DFT results

r²SCAN+D3(BJ) predicts that C22H12S4 (space group P-1, #2) (2 GPa) (remark: doubtful: the cell isn't fully relaxed) has a volume of 9.7 Å³ per atom. Experimentally, C22H12S4 (P-1) at ambient pressure has a volume of 10.92 Å³/atom (93 K, diffraction). HSE gives PbSe (space group Pm-3m) (at 6 GPa) a volume of 24.0 Å³ per atom. In experiments on PbSe (Fm-3m) at ambient pressure, the volume is 28.67 Å³/atom (298 K, diffraction).